Task: estimate the B3LYP result for trigonal SiGe (P3m1, No. 156) (under 4.5 GPa).
Answer: theoretical lowest direct band-gap energy E$_{dir}$ 1.924 eV

Experiment gives GaS (3-layer polytype, R-3m) a band gap of 2.55 eV (film, room-temperature photoluminescence).
Task: estimate the TASK result for rhombohedral GaS (R-3m, No. 166).
Answer: theoretical lowest direct band-gap energy E$_{dir}$ 2.953 eV